Simulation summary

| compound | symmetry | method | result | observed |
|---|---|---|---|---|
| nickel | - | GGA-PBE | elastic stiffness c12 156.1 GPa; elastic stiffness c44 129.1 GPa; highest spin magnetic moment among all atomic sites 0.669 Bohr magnetons | C12 147 GPa (cubic, single crystal, 298 K), C44 118.5 GPa (single crystal, 298 K, demagnetised), ordered moment 0.6 μB (for Ni, reduced to saturation at 0 K) |
| Co | Fm-3m | GGA-PBE | elastic stiffness c12 175.3 GPa; elastic stiffness c44 146.4 GPa; highest spin magnetic moment among all atomic sites 1.642 Bohr magnetons | C12 160 GPa (298 K), C44 92 GPa (298 K); Co (cubic close-packed (fcc), nanocrystalline, Fm-3m): ordered moment 1.8 μB (film, 21.6 nm, for Co, 300 K, SQUID magnetometry) |
| bcc elemental iron | Im3̄m, #229 | GGA-PBEsol | elastic stiffness c12 170.7 GPa; elastic stiffness c44 133.0 GPa; highest spin magnetic moment among all atomic sites 2.123 Bohr magnetons; Hill-averaged Poisson ratio 0.294; polycrystalline longitudinal sound velocity 6.529 km/s; isotropic aggregate V_S 3.529 km/s | C12 141 GPa (α, bcc, single crystal, 298 K), C44 118 GPa (cubic, single crystal, 298 K, adiabatic), ordered moment 2.2 μB (bcc, for Fe, 0 K, neutron diffraction), Poisson's ratio 0.29 (Armco iron), longitudinal speed of sound 5900 m/s (298 K), transverse speed of sound 3226 m/s (bcc, polycrystal) |